{"formula": "TaNi4Ga", "sg": "F-43m", "xc": "BEEF-vdW", "D(E) averaged from about 0.2 eV below to about 0.2 eV above EF [states/eV per atom]": 1.015}
{"formula": "tetragonal Mo5HfGe2", "sg": "P-4m2, tetragonal", "xc": "LDA", "ΔHf [eV/atom]": -0.27}
{"formula": "Ga5PAs3Sb", "sg": "Imm2", "xc": "GFN1-xTB (tight binding)", "cell volume per atom [Å^3/atom]": 24.6}
{"formula": "antimonselite (Sb2Se3)", "case": "-3% biaxial strain in the (100) plane", "experiment": "Sb2Se3 (Pnma): highest zone-centre phonon 213 cm⁻¹ (at 300 K, by Raman spectroscopy, on a single crystal)", "xc": "LDA", "remark": "without LO-TO splitting", "highest phonon wavenumber at q = 0 (without LO–TO splitting) [cm-1]": 218}